DFT results

At the MACE-MPA-0 (machine-learned potential) level, alpha-quartz SiO2 (space group P3221) shows a structural energy difference relative to the P1 form of -30.42 meV per atom.

At the MACE-MPA-0 (machine-learned potential) level, Sn₂CO₆ (space group #21) (remark: doubtful: it relaxed to a cell whose proportions differ from the given one's by over 8%) shows a mean atomic volume of 16.8 A^3/atom.

At the PBE level, VPt2Ni (space group P21/m) shows a calculated band gap on the k-point mesh, which may exceed the true gap (0 if below 0.1 eV) of 0.00 eV.

At the MACE-MPA-0 (machine-learned potential) level, CrTi2TaC4 (space group Cmmm) (+1% uniaxial strain along [001]) shows a mean atomic volume of 9.9 A^3/atom.

At the PBE+D3(BJ) level, ScSbSTe2 (space group R3m) (remark: doubtful) shows a low-frequency dielectric constant of 46.0.

According to MACE-MPA-0 (machine-learned potential), TiF (space group #216) (at 10 gigapascals) has a ΔH relative to P42/mmc of 329.9 meV per atom.

According to PBEsol, K₂O₆BrCl (space group #160) has a lattice constant a of 5.837 Å, a unit-cell edge length c of 17.05 Å, a theoretical density of 2.868 g/cc, a mean NN distance of 1.840 Å, a minimum first-shell distance around Cl of 1.507 Å and a longest Cl bond length in the first coordination shell of 1.507 Å.

According to r2SCAN, zinc-blende GaP (space group F-43m) (+2% uniaxial strain along [110], other dimensions held) (remark: without LO-TO splitting) has a highest optical phonon frequency at Γ of 358 1/cm. When unstrained GaP (zincblende, F-43m) is measured, the highest zone-centre phonon is 365 cm⁻¹ (quoted experimental phonon frequency).

At the PBE level, MnO (space group #131) (remark: not the ground state) shows a magnetic moment of 1.74 Bohr magnetons per atom.

According to vdW-DF-C09, ZrSeTe (space group #156) (at the lattice parameters of PtSeTe) has a calculated band gap of 0.00 eV.

At the PBE level, VNiP (space group #62) shows an E_form of -0.77 eV/atom.

According to HSE06@PBE, Ga₃Al₃P₄As₂ (space group #25) has a calculated direct gap Eg,dir of 2.227 eV.

At the PBE level, HfZrTi2Si8 (space group Cm) (at 8 GPa) shows a longest Zr bond length in the first coordination shell of 2.953 Å and a (V − V0)/V0 of -5.472 %.

At the PET-OMat-S (machine-learned potential) level, TaZr2C2Si (space group P3m1) shows a mean atomic volume of 14.4 A^3/atom.

At the PBE level, In2GaAlO6 (space group P-6m2) (+1% biaxial strain in the (0001) plane, other dimensions held) shows a total energy per atom referenced to zero strain of 2.545 meV per atom and a mean in-plane stress σ∥ (positive = tensile) of 3.826 GPa.

According to PET-OMAD-S (machine-learned potential), In2AsP (space group P-4m2) (-1% uniaxial strain along [001]) (remark: without LO-TO splitting) has a highest optical phonon frequency at Γ of 299 1/cm.

According to Stillinger-Weber (force field), HgZnSe₂ (space group #156) has a mean atomic volume of 25.3 A^3/atom.

At the PBE+U level, Eu₃STe₂ (space group #164) shows a mean atomic volume of 33.3 A^3/atom.

At the LDA level, Ti4VCrC4 (space group C2/m) (remark: without LO-TO splitting) shows a highest optical phonon frequency at Γ of 752 1/cm.

According to PBEsol, TlGaPAs (space group Pmm2) has a mean atomic volume of 24.8 A^3/atom.

At the CHGNet 0.3.0 (machine-learned potential) level, wurtzite ZnO (space group P63mc) (+1.2% uniaxial strain along [0001]) shows a total energy per atom referenced to zero strain of 0.658 meV per atom and a uniaxial stress (tension positive) of 1.412 GPa.

According to MACE-MPA-0 (machine-learned potential), MoNbN2 (space group P-6m2) (remark: without LO-TO splitting) has a highest optical phonon frequency at Γ of 435 1/cm.

According to PBE+D3(BJ), Ga₄Se₃S (space group #156) has a mean NN distance of 2.445 Å, a lattice constant a of 3.739 Å and an average distance from the Ga site to its 4 nearest neighbors of 2.452 Å.

According to LDA, SnGeSe₂ (space group #8) has a min. optical phonon freq. at Γ (imag. as negative) of 34.98 1/cm.